DFT results

CsYNi4As4 in P4/nmm | r²SCAN | E_form: -0.63 eV per atom
Au2Ge5Se2Te6 in No. 164, (0001) surface | r²SCAN | surface energy σ: 0.05 J/m^2
BKN2Na2 in No. 139 | r²SCAN | net spin moment: 0.00 Bohr magnetons per atom
Be4P6N12S in Cm, (11-1) surface | r²SCAN (remark: may be polar) | surface energy σ: 1.22 J/m^2
Ca2H2S3 in P-3m1 | PBEsol | E_form: -1.27 eV per atom
Br3CsCu2 in No. 63, ion: Cu, by: vacancy | the learned potential PET-MAD (on structures that it relaxed and DFT didn't) | activation energy for Cu vacancy hopping (machine-learned force field): 0.10 eV
Ca6H12W in No. 148 | r²SCAN+rVV10 | E_form: -0.51 eV per atom
rosiaite-type O6PbSb2 | HSE06+D3 | net spin moment: 0.00 Bohr magnetons per atom
N2NbY in No. 8, (001) surface | PBE | surface energy σ: 1.92 J/m^2
Pt/Rh/Ru(0001) surface strained by −1.3% | RPBE | normalized first moment of the d-projected DOS: -2.51 eV | minimum exchange energy with the second layer: 0.58 eV | vertical distance of OH above the scaling line: 0.25 eV
BrCl2Rb3 in No. 123 | DD-r²SCANH with spin-orbit coupling | computed Eg: 7.49 eV
Si dimer terminated by H on the left atom and F on the right | VASP (PBE, initial state) | ΔBE(Si 2p, right atom): 0.76 eV
A15 Mo3Sn in No. 223 | r²SCAN | E_form: 0.06 eV per atom
Li2Na4O5Sn in No. 107 | r²SCAN+rVV10 | crystallographic density Dx: 3.72 g cm⁻³ | energy above the convex hull of competing phases: 27 meV/atom | atomization energy per atom: 3.93 eV per atom
Si: silicon with 3 As added and 4 Si removed, in charge state +1, structure 1455d5 | r²SCAN | energy referenced to the starting point: -0.70 eV
InAlO3 in P63/mmc | HSE06 | computed minimum vertical gap between the valence and conduction bands: 4.44 eV
Ga4Ir5Sn in No. 107 | r²SCAN | volume: 15.0 Å³/atom
PbB2TeO6 in R-3 | r²SCAN+rVV10 | volume: 12.8 Å³/atom
cubic GaN crystal with 10^15.6 magnesium atoms per cubic centimeter, grown at 1000 °C and anion share 1 in a hydrogen ambient of 10^−1 bar and subsequently heat-treated at 800 °C | HSE (33% exact exchange) (remark: hydrogen from H2 or its compound with the anion, whichever gives it the lower chemical potential) | acceptor level EA: 0.351 eV
KLaNaNbO5 in No. 129 | r²SCAN | crystallographic density Dx: 4.47 g cm⁻³ | energy above the convex hull of competing phases: -23 meV/atom | atomization energy per atom: 5.87 eV per atom
Pt2SrTh in No. 59 | r²SCAN+rVV10 | crystallographic density Dx: 11.70 g cm⁻³ | atomization energy per atom: 6.26 eV per atom | DOS(EF): 0.604 per eV per atom
Cu2Hf in No. 139 | the learned potential PET-MAD, at its own relaxed structure and not DFT's | mean atomic volume of the MLFF-optimized structure: 14.99 Å³/atom | ML-potential energy of formation for structures optimised with the same potential: -0.134 eV per atom | machine-learned force field energy above the hull of competing phases at MLFF-optimised geometries: 24 meV/atom
lanthanum on a film of 3 MgS atomic layers on (110)-oriented InP | Our DFT code (PBE) | Schottky barrier height for electrons: 0.0374 eV | ideal work of separation: 1.05 J/m^2
Os4Ga2Al2Si in I4/mmm | a learned potential, which relaxed it where DFT didn't | volume from machine-learning force field relaxation without DFT refinement: 13.42 Å³/atom | energy of formation from structural optimisation using only a machine-learning force field: -0.274 eV per atom | ML-potential energy above competing phases at the potential's own optimised structure: 90 meV/atom
AcBaTl2 in No. 225 | r²SCAN+rVV10 | computed Eg: 0.00 eV
alpha-SnS in Pnma | r²SCAN+rVV10 | volume: 24.6 Å³/atom [measured: volume = 24.54 Å³/atom (diffraction)]
CsBeBN2 in Cc | r²SCAN+rVV10 | crystallographic density Dx: 4.22 g cm⁻³ | atomization energy per atom: 5.17 eV per atom
Al13Hf2Ti5 in No. 47, compare: mixture | RPBE | volume calculated with the RPBE functional: 16.92 Å³/atom | E_form (GGA-RPBE): -0.407 eV per atom
β-Zr, ISPIN = 1 | r²SCAN | crystallographic density Dx: 6.61 g cm⁻³ | atomization energy per atom: 5.56 eV per atom | DOS(EF): 1.69 per eV per atom [measured: Zr (P63/mmc): cohesive energy = 6.33 eV per atom (sublimation energy); Zr (β, bcc, Im-3m): density = 6.47 g/cm³ (high-temperature phase, actual measurement temperature unclear)]
AgF2K in No. 166 | r²SCAN | crystallographic density Dx: 4.64 g cm⁻³ | atomization energy per atom: 3.39 eV per atom
CuFe3Pd2Sb3 in No. 67, (001) surface | RPBE | OH adsorption energy (RPBE): 0.86 eV | COOH adsorption energy (RPBE): 0.29 eV | ΔE_OH* − ΔE_COOH* calculated with RPBE: 0.57 eV
LaIrGe in P4/nmm | r²SCAN+rVV10 | E_form: -0.87 eV per atom